Computed values

When Ni1 Ru4 Zr5 (P4/mmm) is calculated with PBEsol, the volume is 16.7 Å3/atom.
When Hf1 O4 Sn1 (Pnc2) is calculated with r2SCAN, the volume is 12.0 Å3/atom.
When Ir1 Mg3 Pt2 Y3 (P6̄2m) is calculated with r2SCAN, the volume is 21.0 Å3/atom.
We ran r2SCAN on lanthanum monogermanide (Cmcm) and found that its volume is 26.9 Å3/atom. When LaGe (Cmcm) is measured, the volume is 26.46 Å³/atom (diffraction).
When Al1 Se1 Si1 (C2/m) is calculated with LDA, the volume is 22.7 Å3/atom.
When Sr1 Zn3 (R3̄m) is calculated with r2SCAN+SOC, the volume is 22.5 Å3/atom.
When Nb2IrCo3 (R-3m) is calculated with SevenNet-l3i5 (machine-learned potential), the volume is 13.7 Å3/atom.
We ran PBEsol on Ge2 Hf1 Ru3 Si1 Zr2 (Amm2) and found that its volume is 15.8 Å3/atom.
When BaZnOS (Pca21) is calculated with SevenNet-l3i5 (machine-learned potential), the volume is 22.1 Å3/atom. Experiment gives BaZnOS (Cmcm) a volume of 19.47 Å³/atom (240 K, diffraction).
We ran MACE-MPA-0 (machine-learned potential) on Ag6Cu3Al2In (C2/m) and found that its volume is 16.2 Å3/atom.
When Bi1 P1 Sc2 (R3̄m) is calculated with PBEsol, the volume is 21.7 Å3/atom.
When Al2 Co3 Ta1 (P4/mmm) is calculated with r2SCAN, the volume is 12.1 Å3/atom.
We ran MACE-MPA-0 (machine-learned potential) on Al2 Ca2 Mg1 Tl4 (C2/m) and found that its volume is 26.3 Å3/atom.
We ran optB88-vdW on Cd2 Hg1 S3 (Imm2) and found that its volume is 26.3 Å3/atom.
When Ge1 N2 Sr6 (C2/m) is calculated with r2SCAN, the volume is 31.7 Å3/atom.
When Ca1 Ir2 Nb2 (I4/mmm) is calculated with BEEF-vdW, the volume is 21.0 Å3/atom.